Calculated properties

Within PBE, spinel iron thioindate (spin-polarized, FM) (remark: doubtful: it includes the strain energy of another functional's geometry) is found to have an enthalpy of formation of -0.44 eV/atom.
Within PBE, Cu3AgCo4 [I4/mmm] is found to have a lattice constant a of 3.552 Å, a c lattice constant of 15.48 Å, a mass per unit volume of 9.086 g/cc, a mean nearest-neighbor separation of 2.512 Å, a shortest Cu nearest-neighbour distance of 2.512 Å and a longest Cu bond length in the first coordination shell of 2.693 Å.
ordered NiGe0.375Si0.625 [Cm] was studied in LDA (remark: doubtful: it includes the strain energy of another functional's geometry), where its enthalpy of formation equals -0.44 eV/atom.
Within PBE, NiK2As2 [Cmcm] is found to have a cell volume per atom of 27.4 Å3/atom. In the lab, it shows a volume of 26.32 Å³/atom (diffraction).